L21 AlFeCo2 (+0.75% strain applied along the [111] axis) was studied in DFT (r2SCAN), where its net magnetic moment μ equals 1.25 μB per atom. Measurements on unstrained AlFeCo2 (Heusler, Fm-3m) find a saturation moment per atom of 1.3 μB (polycrystal, 4.2 K, SQUID magnetometry). Within DFT (PBEsol), ordered MoAs0.4P0.6 (P-6m2, #187) is found to have a computed bandgap of 0.00 eV. Within SCAN, ZnCd2Se3 (Cc, #9) (remark: doubtful: it includes the strain energy of another functional's geometry) is found to have a formation energy from the elements of -0.72 eV per atom. VZn3Cu2 (P4/mmm) was studied in DFT (PBEsol), where its wavenumber of the lowest-lying optical phonon at the Brillouin zone centre (negative if imaginary) equals 95.19 cm^-1, its phonon resistivity ρph perpendicular to c at room temperature equals 9.141 μΩ·cm, its phonon-limited resistivity along the c axis at room temperature equals 17.74 μΩ·cm and its electronic MFP λe (T = 300 K) equals 10.68 nm. Within MACE-MPA-0 (machine-learned potential), Be2CdSe3 (Cc) is found to have a bulk modulus B0 of 63 GPa. PdBa2H4 (I4/mmm, #139) (constrained to the Ca2PdH4 lattice) was studied in DFT (LDA), where its computed direct band gap equals 1.481 eV. Within HSE06+BSE, ordered Rb0.5K0.5F (R-3m, #166) is found to have an Eb (lowest direct exciton) of 1.542 eV, an EX (lowest bright state) of 6.280 eV and a refractive index at 589 nm including excitonic effects of 1.498. tetragonal HfO2 ((100) in-plane biaxial strain of -2.4%) was studied in PET-MAD-S 1.6+D3(BJ) (machine-learned potential), where its volume equals 10.7 Å³/atom. In experiments on unstrained HfO2 (P21/c), the volume is 11.53 Å³/atom (diffraction). PbSn2Ca3Te6 (C2/m, #12) ((001) in-plane biaxial strain of -0.5%) was studied in hybrid DFT (HSE06), where its computed direct band gap equals 0.728 eV, its strain energy equals 0.450 meV per atom and its mean in-plane stress σ∥ (positive = tensile) equals -0.443 GPa. wurtzite ZnO (+3% shear, axes [1-100] and [11-20]) was studied in hybrid DFT (HSE06), where its mean NN distance equals 1.977 Å, its shortest Zn nearest-neighbour distance equals 1.977 Å and its longest Zn–neighbour distance in the first coordination sphere equals 1.987 Å. Within DFT (r2SCAN), PtPbBiO6 (P312) is found to have a formation energy from the elements of -0.86 eV per atom. Within hybrid DFT (HSE06), Ca2Zn4S5Se (P3m1) is found to have a computed bandgap of 2.42 eV.